r2SCAN+U+rVV10 gives FeN₃O₃Cl (space group P6₃mc) a largest atomic moment of 2.58 μB, a magnetisation of 0.00 T and a lead of parallel spins over the best other order of -15 meV per magnetic atom. Boltzmann equation in PET-MAD, on a structure that the potential relaxed and DFT didn't predicts that Ag2ZnSnS4 (space group I-4) (temperature: 300, grain: 20) has a mean lattice thermal conductivity at 300 K by the Boltzmann equation in a learned potential of 0.70 W/(m K), a lattice thermal conductivity in its best direction at 300 K by the Boltzmann equation in a learned potential of 0.73 W/(m K), a lattice thermal conductivity in its worst direction at 300 K by the Boltzmann equation in a learned potential of 0.65 W/(m K), a ratio of the best direction's lattice thermal conductivity to the worst's at 300 K by the Boltzmann equation in a learned potential of 1.12, a mean lattice thermal conductivity with one isotope of each element at 300 K by the Boltzmann equation in a learned potential of 0.71 W/(m K) and a mean width of the phonons, as a share of their frequency, at 300 K by the Boltzmann equation in a learned potential of 4.37 %. optB86b-vdW predicts that La₄B₂N₅ (space group C2/m) has a volume of 14.8 Å³/atom. r²SCAN predicts that the (213) BaRuO₄ surface (space group I4₁/a) has a surface energy of 0.47 J/m2. r²SCAN gives Sc₂CoAl₈ (space group P4/mmm) a shear modulus of 80 GPa and a Young's modulus of 190 GPa. HSE06 gives CsNbOBr₄ (space group C2) a formation energy of -1.65 eV/atom. r2SCAN+DMFT on the frontier bands at 600 K with U = 1.9 eV and J = 0.29 eV gives MgRuO₄ (space group P2/c) (u: 1.9, j: 0.29, bands: r2scan, kelvin: 600) an instantaneous local moment along one axis by DMFT on the frontier bands of 1.93 μB. r²SCAN predicts that barium dititanate (space group Pnma) (gap: HSE06, wavelength: 589, thickness: 500) has a computed Kane energy of the transition across the least direct gap of 0.00 eV. r²SCAN predicts that Pd₆Cd₂B (space group Fm-3m) has a volume of 15.0 Å³/atom. r2SCAN, for the best-conducting or the mean polarisation predicts that Sr₂Rh₃Ga (space group R-3m) (wavelength: 1000, thickness: 10) (remark: above a zero of ε1 at 1.28 eV that is too damped to count) has an energy of the lowest plasmon for the best-conducting or the mean polarisation of 9.88 eV. optB86b-vdW predicts that Pd2Se3 (space group Pmmn) has a density of 6.31 g/cm³, an energy above competing phases of 56 meV/atom and a states at Fermi level of 0.11 per eV per atom. Boltzmann equation in r2SCAN+U predicts that BaSr2Y2Cu2PtO10 (space group Cm) (remark: without scattering by spins) has a ratio of the best direction's lattice thermal conductivity to the worst's at 300 K by the Boltzmann equation in r2SCAN+U of 1.49, a lattice thermal conductivity in its worst direction at 300 K by the Boltzmann equation in r2SCAN+U of 1.74 W/(m K) and a mean lattice thermal conductivity in r2SCAN+U at 300 K of 2.29 W/(m K). r2SCANh gives RbNb₃O₆(TeO₃)₂ (space group Pbcm) a computed band gap of 3.75 eV. HSE06 gives AgGaOS (space group P2₁/c) a formation energy of -0.97 eV/atom. r2SCAN+rVV10 predicts that ordered CdSe₀.₅S₀.₅ (space group I-42d) has a density of 5.23 g/cm³, an energy above competing phases of 4 meV/atom and a cohesive energy of 2.86 eV/atom. Boltzmann equation in r2SCAN predicts that cadmium metagermanate (space group C2/c) has a share of the lattice thermal conductivity that is tunnelling between modes at 300 K by the Boltzmann equation in r2SCAN of 9.51 %, a ratio of the best direction's lattice thermal conductivity to the worst's at 300 K by the Boltzmann equation in r2SCAN of 1.52, a lattice thermal conductivity in r2SCAN at 300 K in the worst direction of 3.03 W/(m K), a mean width of the phonons, as a share of their frequency, at 300 K by the Boltzmann equation in r2SCAN of 2.28 % and a mean lattice thermal conductivity at 300 K by the Boltzmann equation in r2SCAN of 3.61 W/(m K). r²SCAN predicts that Fe₅Ni (space group Cmmm) has a formation energy of -0.04 eV/atom. PBE0, of the electrons alone, at long wavelengths predicts that scheelite-type zirconium germanate has a birefringence of 0.053 and a refractive index of 2.061. r²SCAN predicts that Mn3Fe5 (space group Cmmm) has a largest atomic moment of 3.41 μB, a magnetisation of 1.87 T, a size of the spin polarisation at Fermi level of 55 % and a lead of parallel spins over the best other order of -79 meV per magnetic atom. HSE06 gives KAgHfTe3 (space group P21/m) a computed band gap of 0.77 eV. r2SCANh predicts that AgAlGeSe4 (space group I-4) has a formation energy of -0.59 eV/atom. G0W0 with spin-orbit coupling gives defect chalcopyrite cadmium aluminum selenide (space group I-4) a computed band gap of 3.58 eV. When it is measured, the band gap is 2.95 eV (single crystal, 295 K, transmittance and reflectance). r2SCAN+rVV10 predicts that V₂O₃(SeO₄)₂ (space group C2/c) has a computed band gap of 2.51 eV. r2SCAN+U gives CaCuF4 (space group I4/mcm) a formation energy of -3.09 eV/atom. r²SCAN gives Sr₄Ag₃Zn (space group Pmm2) a shear modulus of 13 GPa and a Young's modulus of 34 GPa. Boltzmann equation in r2SCAN gives BeGeN₂ (space group Pna2₁) a share of the lattice thermal conductivity that is tunnelling between modes at 300 K by the Boltzmann equation in r2SCAN of 0.22 %, a ratio of the best direction's lattice thermal conductivity to the worst's at 300 K by the Boltzmann equation in r2SCAN of 1.06, a lattice thermal conductivity in r2SCAN at 300 K in the worst direction of 65.2 W/(m K), a mean width of the phonons, as a share of their frequency, at 300 K by the Boltzmann equation in r2SCAN of 0.24 % and a mean lattice thermal conductivity at 300 K by the Boltzmann equation in r2SCAN of 67.24 W/(m K). r²SCAN gives the (112) surface of CaAgGa6 (space group P4/mmm) a surface energy of 0.78 J/m2. HSE06 predicts that Ba2GeTe2Se2 (space group P21/m) has a computed band gap of 1.55 eV. DD-RSH-CAM with spin-orbit coupling gives Na₃AlAs₂ (space group Ibam) a computed excess of the least direct gap over the band gap by DD-RSH-CAM of 0.09 eV. r²SCAN gives the (01-12) Ba₃SeO₆ surface (space group R-3) a surface energy of 0.69 J/m2. r2SCAN, for the best-conducting or the mean polarisation gives HoNi₂Si₃ (space group I4/mmm) (remark: above a zero of ε1 at 1.53 eV that is too damped to count) an energy of the lowest plasmon for the best-conducting or the mean polarisation of 17.98 eV. isotropic Eliashberg theory in r2SCAN gives Sc3S4 (space group Cmmm) a superconducting temperature by isotropic Eliashberg theory in r2SCAN, with any correction for spin-orbit coupling of 0.0 K.